Computed values

According to r2SCAN, Ni4GeSi3 [P21, monoclinic] has an average volume per atom of 12.2 Å3/atom.
According to PBE, ScVGe4 [F222] has an average volume per atom of 16.6 Å3/atom.
According to LDA, Ti2NbVO8 [Pmmm, orthorhombic] has an average volume per atom of 10.3 Å3/atom.
In experiments on HfN (Fm-3m), the volume is 11.53 Å³/atom (diffraction). According to LDA, rock-salt HfN [Fm-3m] has an average volume per atom of 11.1 Å3/atom.